Calculated properties

compound, space group, system, method, remark, result, experiment
Ge4 S1 Se3, "Cc, monoclinic", -, PET-MAD-S 1.6 (machine-learned potential), doubtful: it includes the strain energy of another functional's geometry, heat of formation -0.19 eV per atom, -
Al1 Bi2 Ga1, "P3m1, trigonal", -, WC, doubtful, average DOS within approximately ±0.2 eV of the Fermi level 0.040 states/eV per atom, -
NiPd, Pm-3m, -, SevenNet-l3i5 (machine-learned potential), -, atomic volume 13.4 A^3/atom, -
Ge5 Sn1, "I-4m2, tetragonal", -, MS2, -, average DOS within approximately ±0.2 eV of the Fermi level 0.016 states/eV per atom, -
Ba1 Ca1 O12 Sb4, "P-31m, trigonal", +0.8% biaxial strain in the (0001) plane, MACE-MPA-0+D3(BJ) (machine-learned potential), -, E_strain 1.686 meV/atom; average in-plane stress (σxx + σyy)/2 (tensile > 0) 2.276 GPa, -
As3 Ga4 P1, "Amm2, orthorhombic", -, DFT-PBEsol, -, atomic volume 22.0 A^3/atom, -
Al1 As2 Ga5 P4, "Cm, monoclinic", -, DFT-PBEsol, -, lowest ω_opt(Γ) (< 0 if imaginary) 70.84 cm⁻¹, -
Hg1 I1 P1 Zn1, "Pmm2, orthorhombic", +2% biaxial strain in the (001) plane, HSE06@PBE, -, computed band gap 2.07 eV, -
Hf1 Se1 Te1, "P3m1, trigonal", +1% uniaxial strain along [11-20], PBE+D3(BJ), -, computed band gap 0.00 eV, -
In4 N1 P3, "R3m, rhombohedral", -2% uniaxial strain along [1-100], DFT-PBE, -, mean transverse strain ε_trans 0.599 %, -
Ge3 S4 Sn1, "Cmmm, orthorhombic", -, PET-OMAD-S (machine-learned potential), -, lowest ω_opt(Γ) (< 0 if imaginary) -113.3 cm⁻¹, -
diamond (C), -, -, PBE+D3(BJ), -, atomic volume 5.7 A^3/atom, "volume 5.67 Å³/atom (303 K, diffraction)"
Nb1 O6 Ru1 Sr2, "P4/mmm, tetragonal", -, DFT-PBEsol, -, average DOS within approximately ±0.2 eV of the Fermi level 0.284 states/eV per atom; degree of spin polarisation around EF -1.85 %; maximum site-projected spin moment 0.509 μB, -
Ca1 Cl8 Li6, "Fm-3m, cubic", -, SevenNet-0 (machine-learned potential), -, atomic volume 19.2 A^3/atom, -
La1 Na1 O6 Sn2, "Imm2, orthorhombic", -, SevenNet-0 (machine-learned potential), -, atomic volume 13.3 A^3/atom, -
La1 N4 Ta1 Zn2, "I-4m2, tetragonal", at 6 GPa, DFT-PBEsol, -, average DOS within approximately ±0.2 eV of the Fermi level 0.022 states/eV per atom, -